Simulation summary

- Ba₃ZrTi₂O₉ (Amm2), at 6 GPa: HSE06 calculated lowest direct bandgap 3.695 eV
- Ti₈Fe₆IrPt (I4/mmm), -2% biaxial strain in the (110) plane: HSE12s electronic DOS in a window of about ±0.4 eV centered on the Fermi energy 0.382 states/eV per atom
- ordered Hg₀.₅Zn₀.₅S₀.₂₅Te₀.₇₅ (Pmmm), on the lattice of Hg2Sn2STe3: r2SCAN average nearest-neighbor distance ⟨dNN⟩ 2.892 angstrom, mean bond length between the Zn site and its 6 nearest neighbours 3.061 angstrom
- Mn3Cu2Zn3 (Immm): SevenNet-l3i5 (machine-learned potential) bulk modulus K 114 GPa
- AlYCu2 (Fm-3m): PBEsol second-order elastic constant C44 25.83 GPa, ν_VRH 0.368, aggregate compressional wave velocity VP 4.785 km/s, S-wave velocity of the polycrystalline material 2.185 km/s, Debye temperature from elastic constants 289.6 K
- Co₅Cu₇ (Cmmm): PBEsol bulk modulus K 194 GPa
- CO2 (Pa-3), at 2 GPa: LDA volume 11.2 A^3/atom [experimental value: CO2 (Pa-3) at ambient pressure: volume = 14.82 Å³/atom (150 K, diffraction)]
- LaY₂RhPd₂Sn₃ (Amm2): WC optical reflectance for 589 nm light 48.05 %, refractive index n (λ = 589 nm) 3.670, extinction coefficient k at 589 nm 2.539, refractive index n (λ = 193 nm) 1.206, extinction coefficient k at 193 nm 1.958
- ReSSe (Pm): r2SCAN+D3(BJ) volume 19.2 A^3/atom
- MnCoGe (P6₃/mmc): SevenNet-l3i5 (machine-learned potential) volume 12.3 A^3/atom
- HfSc₅Ru₈In₂ (P2/m): PBEsol electronic DOS in a window of about ±0.4 eV centered on the Fermi energy 0.828 states/eV per atom, G_VRH 73.48 GPa, Young's modulus (Voigt–Reuss–Hill average) 192.9 GPa, ν_VRH 0.313, aggregate compressional wave velocity VP 5.373 km/s, S-wave velocity of the polycrystalline material 2.805 km/s
- C4H12CuN2O4 (P21/c), at 2 GPa: rVV10 maximum local spin moment 0.583 Bohr magnetons
- Sr₆N₂BiAs (Fm3̄m), on the lattice of Sr6N2BiSb: r2SCAN average nearest-neighbor distance ⟨dNN⟩ 2.822 angstrom, mean bond length between the As site and its 12 nearest neighbours 3.685 angstrom
- Nb5Se4 (I4/m), +1% biaxial strain in the (110) plane: WC electronic DOS in a window of about ±0.2 eV centered on the Fermi energy 0.566 states/eV per atom
- orthorhombic MgSiN₂, at 6 GPa: LAK strong optical absorption onset E_onset at 10 μm⁻¹ 6.592 eV, optical reflectance for 589 nm light 10.62 %, refractive index n (λ = 589 nm) 1.967, extinction coefficient k at 589 nm 0.000, refractive index n (λ = 193 nm) 2.601, extinction coefficient k at 193 nm 0.097
- AlB2-type TaB₂ (P6/mmm): SevenNet-0 (machine-learned potential) G_VRH 96.58 GPa, Young's modulus (Voigt–Reuss–Hill average) 262.1 GPa, second-order elastic constant C11 497.1 GPa, second-order elastic constant C12 267.1 GPa, second-order elastic constant C13 202.2 GPa, second-order elastic constant C33 434.1 GPa [experimental value: shear modulus = 228 GPa (powder), Young's modulus = 550 GPa]
- Sr₂Pt₃ZnSb₄ (P4̄m2): HSE06 (remark: doubtful: it includes the strain energy of another functional's geometry) E_form -0.83 eV/atom
- S (I4/mmm), at 2 GPa: optPBE-vdW electronic DOS in a window of about ±0.2 eV centered on the Fermi energy 0.338 states/eV per atom, mean Fermi speed 8.506 10⁵ m/s
- Pd₅Ag₂Te (I4mm), -1.2% uniaxial strain along [001]: HSE06 calculated Eg 0.00 eV
- Ag2HgSiS3Se (Cm): GW (G0W0@PBE) calculated lowest direct bandgap 1.115 eV
- WPd₂Se₆ (C2/m): r2SCAN+SOC electronic DOS in a window of about ±0.2 eV centered on the Fermi energy 0.629 states/eV per atom
- La₃Ni₄Ga₂ (C2/m), -0.8% biaxial strain in the (100) plane: r2SCAN volume 19.4 A^3/atom [experimental value: unstrained La3Ni4Ga2 (C2/m): volume = 19.89 Å³/atom (diffraction)]
- Cd₃BeS₄ (R3̄m): MS0 calculated Eg 0.69 eV
- Zr₂Pd₂InP (I4̄2d): r2SCAN calculated Eg 0.60 eV